crystal  space group  case  theory  remark  result  observed
ZnHg$_{2}$Mg$_{3}$S$_{6}$  P3m1  -  PBE  -  lowest optical phonon frequency at Γ (imaginary shown as negative) 21.14 cm^-1  -
Pt$_{3}$NiGeSi$_{3}$  Pm  -3.6% isotropic strain within the (010) plane  PET-OMat-S (machine-learned potential)  -  strain-induced change in total energy 23.03 meV/atom; average in-plane stress (tensile positive) -7.119 GPa  -
HfS2  -  sheet, +3% uniaxial strain in its plane, at right angles to a shortest lattice vector  PBEsol  -  ionization potential 6.30 eV  -
ordered PbGe$_{0.75}$Sn$_{0.25}$  Pmm2  -  LDA  doubtful  c 13.21 Å  -
Co$_{3}$Pd$_{2}$Si$_{10}$  R$\bar{3}$m  -  PBEsol  -  density of electronic states g(E) within roughly 0.4 eV on either side of the Fermi level 0.250 states/eV per atom  -
Sn2SSe3  P2/m  +2.4% biaxial strain in the (001) plane  r2SCAN+rVV10  -  hole eff. mass (directional harmonic avg.) 0.498 m_0  -
SnSSe  -  atomically thin sheet  PBE  doubtful  electron affinity 5.12 eV  -
PtZrS$_{4}$  P2/m  -  PBE+D3(BJ)  -  ρ$_{calc}$ 5.828 g/cm3; average nearest-neighbor distance ⟨d$_{NN}$⟩ 2.449 Å; a-axis length 5.627 Å; lattice parameter b 3.607 Å; c 5.827 Å; conventional unit-cell parameter β 92.91 °  -
ZrO$_{2}$  P4$_{2}$/nmc  uniaxial [110] strain of -2.25%, laterally clamped  rigid-ion Morse (force field)  doubtful  strain-induced change in total energy 12.18 meV/atom; σ (uniaxial, tension positive) -16.06 GPa  -
ordered W$_{0.75}$Mo$_{0.25}$Si$_{2}$  Cmmm  +1% (100) biaxial strain, out-of-plane dimension fixed  r²SCAN  -  average nearest-neighbor distance ⟨d$_{NN}$⟩ 2.603 Å; shortest W–neighbor distance in the first coordination shell 2.615 Å; maximum distance from W to its first-shell neighbors 2.645 Å  -
ZnPdMn$_{2}$  P4/mmm  -  PBEsol  not the ground state  total magnetic moment per atom 1.93 Bohr magnetons per atom  -
ordered WS$_{1.5}$Se$_{0.5}$  Cm  -  PBE+D3(BJ)  doubtful  effective mass of electrons 0.50 m_0  -
Sc3In3AlN7  Cm  +3% biaxial strain in the (001) plane  r²SCAN  -  maximum distance from Al to its first-shell neighbors 2.330 Å; out-of-plane strain normal to (001) -1.441 %  -
WMoS3Te  P3m1  +0.8% biaxial strain in the (0001) plane  PBE+D3(BJ)  -  a-axis length 3.259 Å; c 25.02 Å; ρ$_{calc}$ 7.269 g/cm3; average nearest-neighbor distance ⟨d$_{NN}$⟩ 2.468 Å; shortest S–neighbor distance in the first coordination shell 2.405 Å; maximum distance from S to its first-shell neighbors 2.431 Å  -
Tl$_{2}$FeF$_{8}$  P2$_{1}$/c  -  PBE+U  -  formation energy from the elements -2.24 eV/atom  -
rock-salt HfC  Fm-3m  -2% uniaxial strain along [001]  PBE  -  lowest optical phonon frequency at Γ (imaginary shown as negative) 418.6 cm^-1  -
W4S3Se5  P3m1  P3m1 order with 25% unlike pairs  RPBE  doubtful: it includes the strain energy of another functional's geometry  total energy with respect to the P3m1 configuration with 30% unlike-atom pairs 2.772 meV/atom  -
Co$_{5}$Fe  P2/m  -  PBEsol  -  shortest Fe–neighbor distance in the first coordination shell 2.458 Å; maximum distance from Fe to its first-shell neighbors 2.480 Å  -
Ir$_{3}$LaSi$_{2}$  P6/mmm  at p = 2.5 GPa  r²SCAN  -  a-axis length 5.609 Å; c 3.655 Å; ρ$_{calc}$ 12.87 g/cm3; average nearest-neighbor distance ⟨d$_{NN}$⟩ 2.575 Å; shortest Si–neighbor distance in the first coordination shell 2.442 Å; maximum distance from Si to its first-shell neighbors 2.442 Å  -
NbZrHf$_{2}$O$_{8}$  R3m  -  MACE-MPA-0 (machine-learned potential)  without LO-TO splitting  maximum zone-center phonon frequency (no LO-TO splitting) 607 cm^-1  -
VTaO$_{5}$  Pmn2$_{1}$  -  PBEsol  -  atomic volume 12.9 Å³ per atom  VTaO5 (Pnma): volume = 16.19 Å³/atom (diffraction)
ordered In$_{0.75}$Al$_{0.25}$P  R3m  +2% isotropic strain within the (0001) plane  PBEsol  -  a-axis length 4.165 Å; c 39.58 Å; ρ$_{calc}$ 4.149 g/cm3; average nearest-neighbor distance ⟨d$_{NN}$⟩ 2.491 Å; shortest P–neighbor distance in the first coordination shell 2.360 Å; maximum distance from P to its first-shell neighbors 2.562 Å  -
BAlNP  R3m  +2% (0001) biaxial strain, out-of-plane dimension fixed  PBEsol  -  average nearest-neighbor distance ⟨d$_{NN}$⟩ 1.783 Å; shortest N–neighbor distance in the first coordination shell 1.594 Å; maximum distance from N to its first-shell neighbors 1.594 Å  -
In2GaAlN4  P3m1  -  GFN1-xTB (tight binding)  -  atomic volume 14.9 Å³ per atom  -
ordered MnS$_{0.5}$Se$_{0.5}$  P4mm  +1.5% isotropic strain within the (001) plane  r²SCAN  -  total magnetic moment per atom 0.00 Bohr magnetons per atom  -
Ti$_{2}$Zr$_{3}$HfN$_{6}$  P$\bar{3}$m1  uniaxial [11$\bar{2}$0] strain of +1%  PBE  -  density of electronic states g(E) within roughly 0.4 eV on either side of the Fermi level 0.341 states/eV per atom  -
SnSi$_{2}$O$_{6}$  C2  +1.6% (001) biaxial strain, out-of-plane dimension fixed  PBE  -  effective mass of electrons 0.59 m_0  -
PbB$_{2}$SnO$_{6}$  R$\bar{3}$  -  PBEsol  -  hole eff. mass (directional harmonic avg.) 1.719 m_0  -
AgCs$_{2}$SbBr$_{6}$  P4/mmm  P4/mmm configuration, 67% heteroatomic pairs  r²SCAN  -  computed band gap 0.00 eV  AgCs2SbBr6 (double perovskite, Fm-3m): band gap = 1.64 eV (indirect)
TaTiBa$_{2}$O$_{6}$  P4/mmm  -  SevenNet-l3i5 (machine-learned potential)  -  lowest optical phonon frequency at Γ (imaginary shown as negative) 89.26 cm^-1  -
Pb$_{2}$SO$_{5}$  C2/m  -  PBE  -  effective mass of electrons 0.57 m_0  -
GaSe  -  atomically thin sheet  PBE  -  lowest optical phonon frequency at Γ (imaginary shown as negative) 53.62 cm^-1  -